{"compound": "(11-20)-oriented hexagonal Cs3HBr2 surface", "space_group": "P-6m2", "system": "thickness t = 7.3 Å", "method": "DFT-PBE", "geometric slab thickness excluding atomic radii [Å]": 5.023, "smallest interatomic separation [Å]": 2.978}
{"compound": "fully lithiated graphite (LiC6)", "system": "Cu(Li), (0001)-oriented, in-plane biaxial strain of -3%, 1 of 6 sites doped", "method": "DFT-PBE", "remark": "doubtful: it includes the strain energy of another functional's geometry", "ΔE_sub [eV]": 2.48}
{"compound": "(110)-oriented zincblende Sn0.5Ge0.5 surface", "system": "H-capped slab of thickness 10.8 Å", "method": "LDA+SOC", "E_vac − E_CBM [eV]": 4.12}
{"compound": "(010)-oriented orthorhombic ordered Zr0.5Ti0.5Si surface", "space_group": "Pmc21", "system": "thickness t = 10.4 Å", "method": "PET-MAD-S 1.6 (machine-learned potential)", "surface energy [J m-2]": 2.38}
{"compound": "Sn3Si3N8", "space_group": "Pm", "system": "neutral Si-on-Sn antisite (site 2 of 3), 28-atom cell", "method": "DFT-PBEsol", "computed widest gap in the density of states around E_F [eV]": 1.630, "computed occupied-unoccupied gap [eV]": 1.630}
{"compound": "WMoGeSi3", "space_group": "Amm2", "method": "SCAN", "remark": "doubtful: it includes the strain energy of another functional's geometry", "enthalpy of formation [eV per atom]": -0.27}
{"compound": "trigonal ordered Hf0.2Ti0.8Se2", "space_group": "P-3m1", "method": "PBE+D3(BJ)", "unit-cell parameter a [Å]": 3.535, "c lattice constant [Å]": 29.37}
{"compound": "h-scandium nitride", "space_group": "P63/mmc", "method": "DFT-PBEsol", "density ρ [g cm⁻³]": 3.709, "avg. NN distance r_NN [Å]": 2.134, "Sc–neighbour distance averaged over the 4 closest atoms [Å]": 2.158, "experiment": "ScN (cubic, Fm-3m): density 4.21 g/cm³ (theoretical (fully dense) density)"}
{"compound": "ThCr2Si2-type BaRh2As2", "space_group": "I4/mmm", "system": "Sr substituting for Ba, 1 in 5", "method": "DFT-PBEsol", "density of electronic states g(E) within roughly 0.4 eV on either side of the Fermi level [states/eV per atom]": 0.643}
{"compound": "tetragonal ZrGa3", "space_group": "I4/mmm", "system": "Ta(Zr), 1 of 9 replaced", "method": "DFT-PBEsol", "unit-cell parameter a [Å]": 3.854, "c lattice constant [Å]": 9.014, "average nearest-neighbor distance at the 12-coordinate dopant site [Å]": 2.865, "ΔV/V (per-atom volumes) [%]": -0.999}
{"compound": "(11-20)-oriented rhombohedral zinc silicon nitride surface", "space_group": "R-3m", "system": "thickness t = 8.5 Å", "method": "HSE06@PBE", "computed minimum direct energy gap [eV]": 2.577}
{"compound": "trigonal Mg2CdAg3", "space_group": "P-3m1", "method": "r2SCAN+rVV10", "remark": "doubtful: it includes the strain energy of another functional's geometry", "enthalpy of mixing ΔH_mix from the Pm-3m end members MgAg and CdAg [meV atom⁻¹]": -8.140}
{"compound": "tetragonal TiNbCN", "space_group": "I-4m2", "system": "neutral V(C) (next to 2 Nb and 4 Ti), periodic cell with 32 atoms", "method": "PBE+D2", "density of electronic states g(E) within roughly 0.4 eV on either side of the Fermi level [states/eV per atom]": 0.405}
{"compound": "tetragonal InGa2Sb3", "space_group": "I-4m2", "method": "PET-MAD-S 1.6 (machine-learned potential)", "elastic stiffness c44 [GPa]": 33.53, "Hill-averaged Poisson ratio": 0.264, "empirically predicted hardness H_V [GPa]": 3.843, "speed of sound (longitudinal, polycrystalline) [km/s]": 3.781, "transverse acoustic velocity v_T in polycrystalline form [km/s]": 2.142, "elastic Debye temperature θ_D [K]": 225.9}
{"compound": "(10-10)-oriented w-boron nitride surface", "space_group": "P63mc", "system": "thickness t = 15.5 Å", "method": "HSE06@PBE", "computed minimum direct energy gap [eV]": 6.229, "experiment": "BN (hexagonal (h-BN), P63/mmc): smallest direct gap 6.45 eV (film, doped, 300 K, photocurrent excitation spectroscopy)"}
{"compound": "(11-20)-oriented trigonal GeSiCSn surface", "space_group": "P3m1", "system": "thickness t = 7.4 Å", "method": "DFT-PBEsol", "avg. NN distance r_NN [Å]": 2.045, "geometric slab thickness excluding atomic radii [Å]": 6.868, "smallest interatomic separation [Å]": 1.775}
{"compound": "hexagonal ordered Sn0.25Si0.75", "space_group": "P-6m2", "system": "neutral V(Sn), periodic cell with 32 atoms", "method": "DFT-r2SCAN", "density of electronic states g(E) within roughly 0.4 eV on either side of the Fermi level [states/eV per atom]": 0.141}
{"compound": "hexagonal LiCo2", "space_group": "P63/mmc", "system": "Fe(Co) (site 1 of 2), 1 of 24 replaced", "method": "DFT-PBEsol", "density of electronic states g(E) within roughly 0.4 eV on either side of the Fermi level [states/eV per atom]": 0.986, "spin polarisation near the Fermi level [%]": -51.75, "net μ_spin per cell [μ_B]": 36.06, "maximum spin magnetic moment on a single atom [μ_B]": 2.436}
{"compound": "zinc-blende GaP", "space_group": "F-43m", "method": "PBE0@PBE", "computed E_g [eV]": 2.86, "experiment": "band gap 2.24 eV (sphalerite, 298 K)"}
{"compound": "In6TeS5", "system": "isolated sheet", "method": "PET-OMAD-S (machine-learned potential)", "enthalpy of formation [eV per atom]": -0.47}
{"compound": "Cr3TaCN3", "space_group": "P3m1", "system": "(11-20) surface, 6.9 Å film", "method": "DFT-PBEsol", "remark": "doubtful", "vacuum work function [eV]": 4.11}
{"compound": "CdHgSTe", "space_group": "P3m1", "system": "(11-20) surface, 8.7 Å film", "method": "DFT (LDA)", "ionisation energy [eV]": 5.67}
{"compound": "tetragonal MgCuAs", "space_group": "P4/nmm", "system": "Be(Cu), 1 of 8 replaced", "method": "DFT-PBE", "ΔE_sub [eV]": 0.85}
{"compound": "WC-type NbN", "space_group": "P-6m2", "system": "(11-20) surface, 8.8 Å film", "method": "PBE+rVV10L", "density of electronic states g(E) within roughly 0.2 eV on either side of the Fermi level [states/eV per atom]": 0.545}